DFT results

formula & symmetry & case & functional & calculated band gap [eV] & lab value \\
\hline
TaNbSiC$_{3}$ & P3m1 & in the unit cell of TaCrSiC$_{3}$ & HSE06 hybrid DFT & 0.0 & - \\
orthorhombic AgCNS & Pnnm & - & HISS & 4.0 & AgCNS (C2/c): band gap = 3.4 eV (powder, nanostructure, diffuse reflectance) \\
Sc2AlN3 & C2/m & +0.75% shear strain between [010] and [100] & HSE06 hybrid DFT & 1.4 & - \\
MgLa2Y & P4mm & - & HISS+SOC & 0.0 & - \\
LiTlCl2 & Cmcm & on the lattice of LiTlBr2 & HSE06 hybrid DFT & 4.4 & - \\
Pb$_{3}$GeSSe$_{3}$ & Cm & - & GGA-PBEsol & 0.5 & - \\
Cu$_{4}$SnGeS$_{6}$ & Cm & - & DFT-LDA & 0.0 & - \\
NbRhGe & F$\bar{4}$3m & under uniaxial strain of +1.5% in the [110] direction & HSE06 hybrid DFT & 1.3 & - \\
In$_{7}$PAs$_{6}$ & R3m & 4 GPa & HSE06 hybrid DFT & 0.8 & - \\
CuBi$_{2}$F$_{8}$ & C2/m & - & GW (G₀W₀@HSE06) & 6.5 & - \\
BaPdSb & P$\bar{6}$m2 & in the unit cell of BaPdAs & HSE06 hybrid DFT & 0.0 & - \\
rhombohedral Sb & R-3m & -1.5% biaxial strain in the (10-10) plane & HSE06 hybrid DFT & 0.0 & unstrained Sb (amorphous): band gap = 0.1 eV \\
Ba2CdO3 & Immm & - & GGA-PBEsol & 1.7 & - \\
AgAl$_{3}$P$_{2}$Te$_{2}$ & P$\bar{4}$m2 & - & DSH & 1.5 & - \\
SrGaB$_{2}$S$_{2}$O$_{4}$ & P$\bar{1}$ & - & GGA-PBEsol & 0.0 & - \\
Al$_{2}$MoNi & Cmmm & - & HISS & 0.0 & - \\